First-principles data

Compound, Space group, System, observed, Functional, Remark, Result
FeCoNi, "C2/m, #12", "(100) face, 5.9 Å thick film", -, DFT (LDA), -, work function Φ 5.43 eV
WTe2, -, freestanding sheet, -, DFT-HSE06, -, valence band maximum below the vacuum level 4.99 eV
NiAgCu2, I-4m2, -, -, PET-OMat-S (machine-learned potential), -, bulk modulus 142 GPa
pyrite PdSe2, -, "(010) face, 9.4 Å thick film", -, DFT-PBEsol, -, electronic DOS in a window of about ±0.2 eV centered on the Fermi energy 0.407 states/eV per atom
ordered InSe0.5S0.5, "R3m, #160", "freestanding sheet, 2-layer-thick film", -, PBE+D3(BJ), -, electron band mass 0.19 m₀
ordered Ge0.5Si0.5O2, "C2, #5", -, -, SevenNet-l3i5+D3(BJ) (machine-learned potential), -, volume 15.3 Å³ per atom
antifluorite K2PtCl6, -, "K-site Cs (CsK), 1 of 8 replaced", -, DFT-PBEsol, -, length of lattice vector a 9.772 Å; average distance from the dopant site to its 12 nearest neighbors 3.527 Å; change in average atomic volume 1.897 %
CdMnZnTe3, Imm2, "(010) surface, 6.6 Å film", -, DFT-PBEsol, -, mean nearest-neighbour (NN) spacing 2.654 Å; geometric slab thickness excluding atomic radii 4.873 Å; separation of the closest pair of atoms 2.595 Å
Bi2S3, -, freestanding sheet, -, PBE+D3(BJ), -, computed largest gap near EF 1.130 eV; computed electronic gap between occupied and empty levels 1.130 eV
Fe3HgC, "Pm-3m, #221", -, -, DFT-PBEsol, -, electronic DOS in a window of about ±0.4 eV centered on the Fermi energy 1.043 states/eV per atom; spin polarization around the Fermi energy -52.36 %; maximum site-projected spin moment 2.253 μ_B
InAlB2P4, "R3m, #160", "neutral In vacancy (VIn), calculated in a cell of 32 atoms", -, DFT-r2SCAN, -, electronic DOS in a window of about ±0.4 eV centered on the Fermi energy 0.135 states/eV per atom
α-ZnCl2, -, "(110) face, 7.8 Å thick film", -, DFT-PBEsol, -, surface energy σ 0.27 J m⁻²
Rb2PtC2, P-3m1, "(11-20) surface, 11.0 Å film", -, PET-OMat-S (machine-learned potential), -, surface energy σ 0.27 J m⁻²
Cr3AlO4Cl4, Amm2, "sheet, 2 layers", -, DFT (LDA), doubtful, CBM depth below vacuum 5.06 eV
SnO2, P3221, "(0001) surface, 8.3 Å film", "bulk SnO2 (P42/mnm): band gap 3.3 eV (powder, diffuse-reflectance absorption edge)", HSE06@PBE, -, computed bandgap energy 3.38 eV
Tl2Ga2STe3, Cmcm, -, -, MACE-MPA-0 (machine-learned potential), -, volume 31.3 Å³ per atom
WS2, P63/mmc, "sheet, 2 layers", "WS2 (R3m): electron affinity 3.62 eV (film, 1 layer, inverse photoemission with UPS)", SCAN, -, CBM depth below vacuum 4.00 eV
LuYOsAg, "F-43m, #216", "(110) face, 4.8 Å thick film", -, DFT-PBEsol, -, surface energy σ 1.27 J m⁻²
α-NaFeO2-type KBiS2, -, "neutral Bi vacancy (VBi), calculated in a cell of 28 atoms", -, r2SCAN+D4, -, total magnetic moment per cell 2.999 μ_B; maximum site-projected spin moment 0.162 μ_B
ZrMoTe4, "P21/m, #11", -, -, DFT (LDA), -, electronic DOS in a window of about ±0.4 eV centered on the Fermi energy 0.469 states/eV per atom
VB, Fm-3m, -, "VB (Cmcm): volume 9.16 Å³/atom (295 K, diffraction)", DFT (LDA), -, volume 9.3 Å³ per atom
ordered W0.5Mo0.5S2, -, freestanding sheet, -, SevenNet-l3i5 (machine-learned potential), -, formation energy from the elements -0.87 eV per atom
Ti2CN, "Pmmn, #59", -, -, DFT-PBEsol, -, volume 9.6 Å³ per atom
CrTiHfN3, "Imm2, #44", "(010) face, 4.3 Å thick film", -, HSE03, -, maximum site-projected spin moment 3.423 μ_B